Calculated properties

| formula | space group | case | functional | remark | result | observed |
|---|---|---|---|---|---|---|
| Fe2Sr3O5 | Immm | - | r2SCAN+U | - | net spin moment 0.00 μB/atom | - |
| Ca4Ni2CuC5 | C2/m | - | r²SCAN | - | atomic volume 15.8 A^3/atom | - |
| CsTlSnBr6 | F-43m | - | DD-r2SCANH with spin-orbit coupling | - | bandgap difference (lowest direct − fundamental, DD-r2SCANH) 0.00 eV | - |
| MoLiO3 | P-1 | - | r²SCAN | - | net spin moment 0.00 μB/atom | - |
| Bi3Tm2Tl5Te10 | R-3m | - | HSE | 4f levels left out | computed smallest direct gap 0.78 eV | - |
| Cs2MgH4 | Pnma | start: HSE06 | G0W0 from HSE06 | - | lowest direct HSE06+G0W0 bandgap 6.71 eV; G0W0 offset of the lowest direct gap above the band gap (HSE06 starting point) 0.03 eV | - |
| Pt3NiY4 | Pm | - | r²SCAN | - | ρ 9.58 g/cm^3; signed distance to the hull of all other phases (positive above) 3 meV per atom; cohesive energy E_c 5.88 eV per atom; DOS at the Fermi level 0.61 per eV per atom | - |
| EuSO4 | I4_1/amd | - | r²SCAN | - | computed energy gap 1.32 eV | - |
| Hf3Tl2Se4Br6 | R-3 | - | HSE06, on r2SCAN+rVV10's cells | - | HSE06 band gap change under 1% in-plane tensile strain 148 meV | - |
| Tl3AgSe2O6 | P-3m1 | - | r2SCAN+rVV10 | - | formation energy per atom -0.80 eV per atom | - |
| Cd2KCsF6 | R32 | - | HSE | - | computed smallest direct gap 5.39 eV | - |
| Cs2NaYCl6 | Fm-3m | - | HSE | - | formation energy per atom -2.31 eV per atom | formation enthalpy = -2400 kJ/mol (ideal cryolite (elpasolite), cubic, single crystal, 298 K, solution calorimetry with thermochemical cycle) |